First-principles data

tetragonal TaNb2Bi3 (I41md) by HISS → volume 22.2 Å³ per atom
B1 lead selenide, uniaxial [111] strain of -3.6% by hybrid DFT (HSE06) → volume 29.0 Å³ per atom [measured: unstrained PbSe (Fm-3m): volume 28.67 Å³/atom (298 K, diffraction)]
antiperovskite Y3AlC by PET-OMat-S (machine-learned potential) → volume 23.3 Å³ per atom
rhombohedral VTiCN (R3m), at 2.5 GPa by HISS → volume 8.9 Å³ per atom